First-principles data

PdSn3P4 (I-42m) / DFT (r2SCAN) / electronic DOS in a window of about ±0.2 eV centered on the Fermi energy: 0.060 states/eV per atom
LuTaSe4 (P2/c), +1.8% shear strain between [001] and [010] / hybrid DFT (HSE06) / electron band mass: 1.13 m_e
NaGeP (P63mc) / RPA@r2SCAN / heat of formation: -0.4 eV per atom
HgTeSe2 (C2/m) / r2SCAN+D3(BJ) / Hill shear modulus: 17.26 GPa / aggregate Young's modulus Y (VRH): 44.06 GPa / isotropic Poisson ratio (VRH): 0.277
YSbCu2Te4 (P2/m) / AM05 / heat of formation: -0.4 eV per atom
Ge2SSe (R3m) / DFT (LDA) / calculated electronic band gap: 0.0 eV [experiment: Ge2SSe (alloy, Pnma): band gap 1.38 eV (polarised absorption and photoreflectance)]
Cr4AlN3 (P6_3/mmc) / PBEsol+DMFT / maximum long-time d-shell magnetic moment in the paramagnetic phase: 2.762 μB / maximum instantaneous local moment of a d shell: 3.027 μB
AuNiSn (P-62m), ε_biax = +0.8% in the (11-20) plane / MS-PBEl / electronic DOS in a window of about ±0.2 eV centered on the Fermi energy: 0.568 states/eV per atom